According to GGA-PBEsol, Li₄HgP₂ [R-3m] has a CBM effective mass of 0.45 mₑ.
At the r²SCAN+rVV10 level, VPb₂I₆ [C2/m] shows a largest local magnetic moment (spin contribution) of 2.810 μ_B.
According to r²SCAN+D4, Br₃F [Cmc2₁] (under 6 GPa) has a mean atomic volume of 21.6 Å^3/atom.
At the DFT-LDA level, Zr₂InAl [P4/mmm] (-1% isotropic strain within the (100) plane) shows a density of electronic states g(E) within roughly 0.2 eV on either side of the Fermi level of 0.712 states/eV per atom, an average Fermi velocity of 3.906 10⁵ m/s, an E(ε) − E(0) of 2.278 meV per atom and an average in-plane stress (σxx + σyy)/2 (tensile > 0) of -2.000 GPa.
According to PET-OMAD-S (machine-learned potential), Al3SbTe2 [Immm] has a modulus of rigidity (Hill average) of 34.85 GPa, an E_VRH of 88.78 GPa, a νH of 0.274, a polycrystalline P-wave velocity of 4.563 km/s, a transverse acoustic velocity vT in polycrystalline form of 2.547 km/s and a Debye temperature from elastic constants of 294.4 K.
According to GGA-PBEsol, tantalum pentoxide [Pmmn] (-1% isotropic strain within the (001) plane) has a lowest ω_opt(Γ) (< 0 if imaginary) of 23.01 1/cm, a κl,avg (300 K) of 10.04 W/(m K) and a direction-averaged lattice contribution to the thermal conductivity at 300 K with every element isotopically pure of 10.04 W/(m K). When Ta2O5 (phase not stated) is measured, the thermal conductivity is 0.12 W/(m K) (cross-plane, 0.5-2.0 um sputtered film on silicon).
According to GGA-PBEsol, HfAu₅ [P-62m] has a density of electronic states g(E) within roughly 0.2 eV on either side of the Fermi level of 0.501 states/eV per atom, a modulus of rigidity (Hill average) of 38.43 GPa, an E_VRH of 107.3 GPa, a C11 of 253.6 GPa, a C12 of 162.9 GPa and a C13 of 123.0 GPa.
According to r²SCAN, calcium gallate [P2₁/m] (with the lattice vectors of CaAl₂O₄) has a computed direct gap Eg,dir of 4.807 eV.
According to r²SCAN, Sc2YAl2N5 [R3m] has a heat of formation of -1.68 eV/atom.
At the DFT-LDA level, CaAgYZn [P4mm] shows a mean atomic volume of 22.1 Å^3/atom.
According to HSEsol, Pb₄SnTe₅ [R-3m] (-3% isotropic strain within the (0001) plane) has a computed energy band gap of 0.31 eV. Experimentally, Pb0.8Sn0.2Te (alloy, Fm-3m) has a band gap of 0.21 eV (300 K, p-type, near-surface region, from extrapolation of capacitance curve, electrolyte capacitance-voltage).
According to rVV10, Re₃S₂SeTe₃ [Cm] (under 6 GPa) (remark: without LO-TO splitting) has a highest Γ-point phonon frequency of 388 1/cm.
According to r²SCAN+D3(BJ), Hf₃S₃Se₂Te [P3m1] has a cell length a of 3.720 Å, a c lattice constant of 18.48 Å, a calculated density of 6.875 g/cc, a mean nearest-neighbour distance of 2.620 Å, a shortest center-to-vertex distance in the Se coordination polyhedron of 2.659 Å and a longest Se bond length in the first coordination shell of 2.663 Å.
At the PBEsol+SOC level, La₂InCd [P4/mmm] shows a density of electronic states g(E) within roughly 0.2 eV on either side of the Fermi level of 1.188 states/eV per atom and an average Fermi velocity of 2.380 10⁵ m/s.
At the r²SCAN level, Bi5SbWO12 [P1] (+4.5% biaxial strain in the (010) plane, other dimensions held) shows an εs of 32.8.
At the HSE level, Sr4N2HI [R-3m] (remark: doubtful) shows a hole effective mass mh* harmonically averaged over directions of 3.748 mₑ.
At the GGA-PBEsol level, AlIn₂GaO₄F₄ [Cm] shows a CBM effective mass of 0.31 mₑ.
According to SG4, BaMg₂O₃ [Immm] (+0.8% isotropic strain within the (100) plane) has a computed direct gap Eg,dir of 3.212 eV.
At the MACE-MPA-0 (machine-learned potential) level, RuCoAl₂ [Cmmm] shows a bulk modulus B0 of 188 GPa.
According to RPA@r²SCAN, CaSWO₆ [P3] (remark: doubtful: it includes the strain energy of another functional's geometry) has a heat of formation of -2.15 eV/atom.
According to r²SCAN, rhombohedral vanadium sesquioxide (+1% isotropic strain within the (11-20) plane) has a magnetization M of 0.80 μB per atom.
At the r²SCAN level, GaAl₅PAs₅ [P3m1] (+2.4% biaxial strain parallel to (0001), zero out-of-plane strain) shows a mean nearest-neighbour distance of 2.470 Å, a shortest center-to-vertex distance in the P coordination polyhedron of 2.400 Å and a longest P bond length in the first coordination shell of 2.463 Å.
According to GGA-PBEsol, L12 MnPt₃ has a mean atomic volume of 14.5 Å^3/atom. Measurements on it find a volume of 14.80 Å³/atom (diffraction).
According to r²SCAN+D3(BJ)-ATM, CsRb5OTe2 [Cm] has a highest zone-center phonon frequency of the computed cell of 264.2 1/cm and an alloy formation enthalpy from the P-3m1 parent compounds Cs₆OTe₂ and Rb₆OTe₂ of 3.935 meV per atom.
According to PET-OMat-S (machine-learned potential), W₈NbMo [P-1] has a transverse acoustic velocity vT in polycrystalline form of 2.700 km/s and a Debye temperature from elastic constants of 354.4 K.
According to GGA-PBEsol, Sc₂In₃Ga₃N₈ [P3m1] has a mean atomic volume of 13.6 Å^3/atom.
At the mBEEF level, CdLaAg₂ [R-3m] shows a mean atomic volume of 23.9 Å^3/atom.
At the r²SCAN level, Ca₂PdNiZn [Imm2] (under 5 GPa) shows a computed energy band gap of 0.00 eV.
At the vdW-DF-cx level, RuMo₃CN [Imm2] (with the lattice vectors of TiMo₃CN) shows a computed energy band gap of 0.00 eV.
At the r²SCAN+SOC level, YScSn₂ [Pm] shows a mean atomic volume of 25.7 Å^3/atom.
According to SevenNet-0 (machine-learned potential), PtGe [P213] (remark: without LO-TO splitting) has a highest Γ-point phonon frequency of 167 1/cm.
At the HSE level, Al₂InP₃ [P6₃22] shows a mean atomic volume of 17.7 Å^3/atom.